First-principles data

## MoSeTe [P-6m2]
PBE+D3(BJ) results
remark: without LO-TO splitting
highest optical phonon frequency at Γ: 336 cm-1

## tetragonal SnTiPb2O6 [P4/mmm, No. 123]
DFT-PBEsol results
remark: doubtful
conduction-band effective mass: 0.71 m0

## K2WAgBr6 [Fm-3m]
PET-OMat-S (machine-learned potential) results
remark: without LO-TO splitting
highest optical phonon frequency at Γ: 197 cm-1

## marcasite-type RuAs2 [Pnnm], +1.5% uniaxial strain along [010]
DFT-PBEsol results
remark: without LO-TO splitting
highest optical phonon frequency at Γ: 299 cm-1

## rhombohedral ordered CuCl0.5I0.5 [R-3m, No. 166]
GFN1-xTB (tight binding) results
average volume per atom: 20.5 A^3/atom

## tetragonal CaSeO4 [I41/a, No. 88], on the lattice of CaMoO4
DFT-r2SCAN results
remark: without LO-TO splitting
highest optical phonon frequency at Γ: 840 cm-1

## CoNiSi4 [C2/m], +2.25% shear strain between [010] and [001]
GFN1-xTB (tight binding) results
E_strained − E_unstrained: 0.449 meV per atom
shear stress: 0.726 GPa

## WMoS2Se2 [Pm]
r2SCAN+D3(BJ) results
theoretical band gap: 0.99 eV
measured: WMoS2Se2 (alloy, P63/mmc): optical gap 1.74 eV (nanostructure, UV-Vis absorbance)